Simulation summary

HSE06 gives magnesium at the zinc position in CaZn2GaAl (I-4m2, #119) (1 out of 10) a density of states within about 0.4 eV of the Fermi energy of 0.303 states/eV per atom.
HSEsol gives Zn substituting for Al in Zr3CuAl3Si2 (P31m) (1 in 9) a density of states within about 0.4 eV of the Fermi energy of 0.303 states/eV per atom.
optPBE-vdW predicts that I substituting for Se in MgCu2SnSe4 (P-42m) (3.12% I) has a density of states within about 0.4 eV of the Fermi energy of 0.133 states/eV per atom.
HSE03 gives cadmium at the zinc position (site 1 of 3) in YbZn11 (I41/amd, #141) (1 out of 22) a density of states within about 0.4 eV of the Fermi energy of 0.173 states/eV per atom.
r²SCAN gives SrAu3In3 (Pmmn, #59) (remark: doubtful) a density of states within about 0.4 eV of the Fermi energy of 0.365 states/eV per atom.
Experiment gives Ni (Fm-3m) an ordered moment of 0.62 μB (for Ni, neutron scattering). HSE06 gives face-centered cubic nickel a density of states within about 0.4 eV of the Fermi energy of 0.678 states/eV per atom, a degree of spin polarisation around E_F of -77.88 % and a maximum spin magnetic moment on a single atom of 0.967 μB.
LDA predicts that cadmium at the silver position in Pd2Au5Ag (Pbam, #55) (1 out of 4) has a density of states within about 0.4 eV of the Fermi energy of 0.336 states/eV per atom.
r²SCAN predicts that Zr3TaMn8 (Cm, #8) (remark: doubtful) has a density of states within about 0.4 eV of the Fermi energy of 0.952 states/eV per atom, a degree of spin polarisation around E_F of -9.58 % and a maximum spin magnetic moment on a single atom of 3.148 μB.
MVS predicts that Cr substituting for Mn in MnCo2 (Fd-3m) (1 in 8) has a density of states within about 0.4 eV of the Fermi energy of 0.792 states/eV per atom, a degree of spin polarisation around E_F of -59.17 %, a net spin magnetization integrated over the cell of 58.02 μB and a maximum spin magnetic moment on a single atom of 3.625 μB.
PBEsol gives BeCdSi2P4 (Ama2, #40) a density of states within about 0.4 eV of the Fermi energy of 0.157 states/eV per atom.
HSE06 predicts that Ni substituting for Pd in MgPt5Pd2 (C2/m) (1 in 8) has a density of states within about 0.4 eV of the Fermi energy of 0.697 states/eV per atom.
HSE06 predicts that Fe substituting for Mo (site 2 of 2) in Mo3Ru5 (P-6m2) (8.33% Fe) has a density of states within about 0.4 eV of the Fermi energy of 0.702 states/eV per atom.